crystal; space group; case; expt.; functional; remark; energy of formation [eV/atom]
ordered Ta0.5Nb0.5W2; P-1, No. 2; -; -; r²SCAN+rVV10; -; -0.08
SrScCuSSe2; Cmcm, No. 63; -; -; PBEsol; -; -1.57
YScPd; P-62m; -; -; r²SCAN+SOC; doubtful: it includes the strain energy of another functional's geometry; -0.66
VRu3Ge2; P4/mmm, No. 123; -; -; PET-OMat-S (machine-learned potential); -; -0.24
AgHg2InS4; I-42m; -; -; rVV10; doubtful: it includes the strain energy of another functional's geometry; -0.34
Co3Zn; P-6m2; -; -; HSE06; doubtful: it includes the strain energy of another functional's geometry; -0.02
Ta2Ti3Ru7; P3m1, No. 156; -; -; PET-OMat-S (machine-learned potential); -; -0.22
triuranium octoxide (U3O8); P-31m, No. 162; -; U3O8 (orthorhombic, Amm2): formation enthalpy -3574.8 kJ/mol (298 K); SevenNet-l3i5 (machine-learned potential); -; -2.95
MgPtNiAl; F-43m; -; -; r²SCAN+rVV10; -; -0.70
VPtSe4; C2/m, No. 12; nanosheet, layer count 1; -; r²SCAN+D3(BJ); -; -0.50
Ba2Sr2Bi2S; I4/mmm, No. 139; -; -; PBEsol; -; -1.29
Ga2V2O7; C2/m, No. 12; -; -; HSE06; doubtful: it includes the strain energy of another functional's geometry; -2.21
ordered Sb2AsTe0.5Se1.5; Cm, No. 8; -; -; vdW-DF2; doubtful: it includes the strain energy of another functional's geometry; -0.02
Mg2InN; R-3m; -; -; HSE06; doubtful: it includes the strain energy of another functional's geometry; -0.48
ordered In0.25Ga0.75Se0.75S0.25; Pm, No. 6; -; -; PET-OMat-S+D3(BJ) (machine-learned potential); -; -0.56
Ba2SiSe5; Cm, No. 8; -; -; AM05; doubtful: it includes the strain energy of another functional's geometry; -1.22
NiNb2S6; C2/m; sheet, 1 layer; -; HSE06; doubtful: it includes the strain energy of another functional's geometry; -0.96
Sc5SbAs3S; Imm2, No. 44; -; -; PBEsol; -; -1.42
ScCo4Sb2; P42/mnm; -; -; LDA; doubtful: it includes the strain energy of another functional's geometry; -0.20
ordered AlP0.5As0.5; R-3m, No. 166; -; -; LDA; doubtful: it includes the strain energy of another functional's geometry; -0.33
TaMo3S4Se4; Pm, No. 6; nanosheet, layer count 1; -; HSE06+D3(BJ); doubtful: it includes the strain energy of another functional's geometry; -0.79
Ti2Co3NiSiGe3; P1; -; -; r²SCAN+rVV10; -; -0.34
ordered Ba1.5Ca0.5ZnNSb; Pm, No. 6; -; -; MACE-MPA-0 (machine-learned potential); -; -0.72
IrGe; Pnma; -; formation enthalpy -66.2 kJ/mol (by direct synthesis calorimetry); LDA; doubtful: it includes the strain energy of another functional's geometry; -0.34